Calculated properties

SmAuSi (space group P4/nmm) | DFT-PBE | net magnetization 1.93 μB/atom
FeRu (space group P4/mmm), -1% uniaxial strain along [100] | DFT-PBEsol (remark: doubtful) | cell volume per atom 11.6 Å3/atom
In2GaAlS6 (space group #8) | DFT-PBEsol | effective mass of electrons 0.17 m_0
YFe5 (space group #191), (0001) in-plane biaxial strain of -3% | DFT-PBEsol | DOS within ~0.2 eV of E_F 0.880 states/eV per atom | DOS spin polarization near E_F 3.08 % | largest single-site spin moment (m_max) 1.880 μB | average of the two in-plane principal stresses (tension taken as positive) -9.623 GPa
δ′-Ti2N (space group I41/amd), -1% biaxial strain in the (100) plane | PET-OMat-S (machine-learned potential) | cell volume per atom 12.6 Å3/atom [experiment: unstrained Ti2N (I41/amd): volume = 12.58 Å³/atom (diffraction)]
baddeleyite TiO2 | DFT-PBEsol | shortest center-to-vertex distance in the Ti coordination polyhedron 1.875 Å | maximum distance from Ti to its first-shell neighbors 2.175 Å
HfTiMoN3 (space group #156) | WC | DOS within ~0.2 eV of E_F 0.514 states/eV per atom
Hf4C3N (space group #221) | DFT-PBE | lattice parameter along the a axis 4.619 Å | density 12.87 g/cm^3 | average nearest-neighbor distance 2.310 Å
TiCoNiSi6 (space group #44) | SevenNet-l3i5 (machine-learned potential) | min. optical phonon freq. at Γ (imag. as negative) 114.3 cm⁻¹
NiBrI (space group #160), (0001) in-plane biaxial strain of +3% | DFT-PBE | largest single-site spin moment (m_max) 1.265 μB
InSe, sheet | PBE0@PBE | calculated energy band gap 2.86 eV
Pb2Sn4S3Se3 (space group #10), (001) in-plane biaxial strain of +0.8% | DFT-PBEsol | maximum distance from Sn to its first-shell neighbors 2.943 Å | (001) out-of-plane strain -0.857 %
WMo3Te8 (space group Pmm2), -1.6% biaxial strain in the (010) plane | r2SCAN+rVV10 | calculated E_g^dir 0.828 eV
Cd4MnS5 (space group #160), (0001) in-plane biaxial strain of -2% | PET-OMat-S (machine-learned potential) | strain-induced change in total energy 6.019 meV/atom | average of the two in-plane principal stresses (tension taken as positive) -1.916 GPa
NaFeF3 (space group #63), FM state | DFT-r2SCAN | net magnetization 0.80 μB/atom
Heusler LiAg2In (space group #225), under uniaxial strain of -1% in the [111] direction | DFT-r2SCAN | lattice parameter along the a axis 6.559 Å | density 7.946 g/cm^3 | average nearest-neighbor distance 2.811 Å | shortest center-to-vertex distance in the Li coordination polyhedron 2.805 Å | maximum distance from Li to its first-shell neighbors 2.852 Å | mean ε_trans 0.229 % [experiment: unstrained LiAg2In (Fm-3m): a = 6.57 Å (290 K, X-ray powder diffraction)]